| crystal | symmetry | case | lab value | theory | remark | result |
|---|---|---|---|---|---|---|
| PtAg | R-3m, rhombohedral | +1% biaxial strain in (0001), no Poisson relaxation | - | r2SCAN meta-GGA | - | mean distance to the nearest neighbour 2.825 Å; shortest distance from Ag to its first shell of neighbours 2.825 Å; longest distance from Ag to its first shell of neighbours 2.921 Å |
| PbZnSnS3 | P3m1, trigonal | - | - | PET-OMAD-S (machine-learned potential) | - | volume 21.3 Å³/atom |
| SnIrF6 | R-3, rhombohedral | using the PbIrF6 cell parameters | - | GGA-PBEsol | - | net magnetic moment 0.10 μB/atom |
| CrHf2Pd | Fm-3m | - | - | GGA-PBEsol | - | density 12.94 g/cm³; mean distance to the nearest neighbour 2.780 Å; lattice constant a 6.419 Å; mean distance from the Hf site to its 8 nearest neighbours 2.780 Å |
| CaIn2Bi2 | P63/mmc | - | - | MACE-MPA-0 (machine-learned potential) | - | formation energy -0.30 eV/atom |
| Cd4MgSTe4 | R3m, rhombohedral | - | - | PET-OMAD-S (machine-learned potential) | - | bulk modulus 41 GPa |
| Pb5HgSe6 | C2/m, monoclinic | - | - | PET-OMat-S (machine-learned potential) | - | volume 29.1 Å³/atom |
| MnCoNbSi2 | I-4m2, tetragonal | - | - | r2SCAN meta-GGA | not the ground state; doubtful | elastic constant C44 85.08 GPa; orbital moment of the most magnetic element 0.026 μB; Poisson's ratio (Hill average) 0.305; longitudinal speed of sound in a polycrystal 6.553 km/s; transverse speed of sound in a polycrystal 3.471 km/s; elastic Debye temperature 484.7 K |
| HfV2SiC4 | P3m1, trigonal | under 4 GPa pressure | - | TPSS | - | density of states within about 0.2 eV of the Fermi level 0.615 states/eV per atom |
| 3R-NbS2 | R3m | - | - | rev-vdW-DF2 | - | reflectance at 589 nm 29.57 %; refractive index at 589 nm 3.366; extinction coefficient at 589 nm 0.234; refractive index at 193 nm 1.698; extinction coefficient at 193 nm 2.248 |
| A15 V3Ga | Pm-3n | no spin | - | r2SCAN meta-GGA | - | density of states within about 0.2 eV of the Fermi level 1.678 states/eV per atom |
| Fr2KGaCl6 | Fm-3m | - | - | SCAN | - | formation energy -1.91 eV/atom |
| IGZO (InGaZnO4) | R3m, rhombohedral | +1.5% biaxial strain in (10-10), no Poisson relaxation | unstrained InGaZnO4 (amorphous): electron mass = 0.34 m_e | PBEsol+D3 | - | mean electron effective mass 0.17 m_e |
| Mo3Co3Ru2 | Pmm2, orthorhombic | - | - | r2SCAN meta-GGA | doubtful; without LO-TO splitting | highest zone-center phonon frequency 298 cm-1 |
| RuCo5Al4 | P4/mmm, tetragonal | under 5 GPa pressure | - | PBEsol+SOC | - | net magnetic moment 0.18 μB/atom |
| NiCo6Al | P4/mmm | - | - | r2SCAN meta-GGA | - | net magnetic moment 1.38 μB/atom |
| AgAuCaO2 | C2/c | - | - | GGA-PBEsol | - | hole mass (harmonic mean over directions) 0.734 m_e |
| BaNi4O7 | P63/m, hexagonal | - | - | vdW-DF | - | calculated band gap 0.00 eV |
| Mn4Co2SnSi | P-4m2, tetragonal | - | - | PET-OMat-S (machine-learned potential) | without LO-TO splitting | highest zone-center phonon frequency 327 cm-1 |
| CsCdN3O6 | R3, rhombohedral | - | a = 7.731 Å (295 K, X-ray powder diffraction) | GGA-PBEsol | - | lattice constant a 7.713 Å; lattice constant c 9.369 Å; density 3.956 g/cm³; mean distance to the nearest neighbour 1.532 Å |
| HfZr4Hg | P4/mmm, tetragonal | - | - | rMS-RPBEl | - | formation energy -0.11 eV/atom |
| CoAu2Ga2 | P3m1 | - | - | OFR2 | - | net magnetic moment 0.18 μB/atom |
| YCuSi | P4/nmm, tetragonal | under 1.5 GPa pressure | - | LDA (VWN) | - | density of states within about 0.2 eV of the Fermi level 0.388 states/eV per atom |
| In3B2As5 | Imm2, orthorhombic | (100) plane strained biaxially by +3% | - | GGA-PBEsol | - | energy relative to the unstrained cell 19.43 meV/atom; mean in-plane stress, positive in tension 4.672 GPa |